Cr$_2$PAs (Pmn2$_1$), (1 0 0) face, 6.2 Å thin film
functional: PBE
remark: doubtful
work function: 4.26 eV

VNbO$_4$ (I4$_1$md), (1 1 0) face, 4.7 Å thin film
functional: r2SCAN
remark: doubtful: it includes the strain energy of another functional's geometry
surface energy: 1.08 J/m2

SnGeSi14 (P-4m2), neutral Si-on-Sn antisite, 64-atom cell
functional: LDA
calculated widest gap near the Fermi level: 0.312 eV
calculated gap between filled and empty levels: 0.312 eV

PbSb$_2$Te$_4$ (R$\bar{3}$m), 2D form, 1 ML
functional: LDA
electron affinity: 4.61 eV

GaAl2N3 (P63mc), C substituting for N (next to 1 Al and 3 Ga), 4.17% C
functional: PBE
calculated widest gap near the Fermi level: 2.454 eV
calculated gap between filled and empty levels: 0.000 eV
lab value: GaAl2N3 (alloy, P63mc): band gap = 4.87 eV (film, optical transmittance and reflectance)

MoSi2-type ZnTi$_2$ (I4/mmm), (0 0 1) face, 10.7 Å thin film
functional: r2SCAN
remark: doubtful: it includes the strain energy of another functional's geometry
surface energy: 2.50 J/m2

KSbS2 (C2/c), (001) surface, 14.6 Å film
functional: PBE0@PBE
ionization energy: 5.52 eV

Cd3Zn3Se3Te2S (Cm)
functional: PBE
mean electron mass: 0.09 m_e

SnHf$_2$S$_6$ (C2/m), 2D form, 2-layer
functional: r2SCAN+rVV10
ionization energy: 6.86 eV

SnSiO$_4$ (P2)
functional: rigid-ion Morse (force field)
volume: 16.7 Å³/atom

Chevrel-phase Mo$_6$BaS$_8$, neutral $\mathrm{V_{Mo}}$ center, supercell size: 30 atoms
functional: r2SCAN
remark: doubtful: the average over energy may be far from the value at the Fermi level itself, and can even change the other way
density of states within about 0.4 eV of the Fermi level: 0.415 states/eV per atom

RbCs$_3$Cl$_2$Br$_2$ (I4/mmm)
functional: PBE
volume: 45.7 Å³/atom